Calculated properties

1. GeSiCSn [P3m1], uniaxial strain ∥ [0001]: +2.4%: PBE+D3(BJ) density of states within about 0.2 eV of the Fermi level 0.077 states/eV per atom, energy relative to the unstrained cell 7.513 meV/atom, uniaxial stress, positive in tension 5.093 GPa
2. Ca2BiTaO6 [P21/c]: r2SCAN+rVV10 volume 13.8 Å³/atom
3. In3P2As [Pmm2], (001) in-plane biaxial strain of +1%: PBEsol volume 26.5 Å³/atom
4. silica [C2/c], -2.25% equibiaxial strain in (001), other strain components zero: PBE mean electron mass 0.53 m_e; vs measured: SiO2 (amorphous): electron mass = 0.5 m_e (film, tunnelling effective mass, thermally grown thin oxide, Fowler-Nordheim tunnelling)
5. InGa2AlO6 [R3]: MACE-MPA-0 (machine-learned potential) elastic constant C44 74.02 GPa, Poisson's ratio (Hill average) 0.302, longitudinal speed of sound in a polycrystal 6.984 km/s, transverse speed of sound in a polycrystal 3.718 km/s, elastic Debye temperature 567.5 K
6. copper(II) selenide [P4/nmm]: LDA density of states within about 0.2 eV of the Fermi level 0.679 states/eV per atom, mean Fermi velocity 4.525 10⁵ m/s
7. Cu2CdSn [P-6m2], (11-20) in-plane biaxial strain of -1.2%: PET-OMat-S (machine-learned potential) volume 18.9 Å³/atom
8. HfSi4C5 [P3m1]: HSE06@PBE computed band gap 1.86 eV
9. TaVSi2 [R-3m]: PBEsol density of states at the Fermi level 0.772 states/eV per atom, mean Fermi velocity 4.285 10⁵ m/s
10. cobalt aluminide [R-3m], (0001) in-plane biaxial strain of +0.5%: PBE volume 13.1 Å³/atom
11. Pb2TiTaO6 [P4/mmm], -0.8% uniaxial strain along [110]: SCAN density of states within about 0.2 eV of the Fermi level 0.273 states/eV per atom, spin polarisation near the Fermi level 50.63 %
12. SnSi2O6 [C222], +3% biaxial strain in the (001) plane: PBEsol energy relative to the unstrained cell 7.771 meV/atom, mean in-plane stress, positive in tension 2.625 GPa
13. Ga5AlP6 [Pm], (001) in-plane biaxial strain of -1.5%: PET-OMat-S (machine-learned potential) volume 20.4 Å³/atom
14. scandium aluminate [Cm], (100) in-plane biaxial strain of +1%: PBE computed smallest direct gap 4.166 eV
15. zinc-blende InP [F-43m], +2% biaxial strain in the (001) plane, other dimensions held: Vashishta (force field) (remark: without LO-TO splitting) top optical phonon 290 cm-1; vs measured: unstrained InP (zinc blende (B3), F-43m): highest zone-centre phonon = 306.9 cm⁻¹ (confocal micro-Raman)
16. Zr2N2O [I4/mmm]: PBE bulk modulus 149 GPa